Benchmark for gamma-Si3N4 (Fd-3m)

Band gap. Calculations give 4.03 eV with DFT (r2SCAN), 4.72 eV with mBJ, 4.02 eV with r2SCAN with spin-orbit coupling, on the r2SCAN structure, 5.45 eV with GW (G0W0 from r2SCAN), 6.31 eV with QSGW, on the r2SCAN structure, 5.50 eV with PBE0, on the r2SCAN structure, 4.55 eV with GFN1-xTB (tight binding), 4.37 eV with HSE03, 5.51 eV with PBE0, 3.37 eV with DFT-PBE, 4.06 eV with r2SCAN+D3(BJ)-ATM, 4.77 eV with hybrid DFT (HSE06), 3.28 eV with DFT-PBEsol and 4.31 eV with HLE17. Experiment gives 4.8 eV (c (cubic)), 5.05 eV and 4.85 eV (powder, soft X-ray emission and absorption).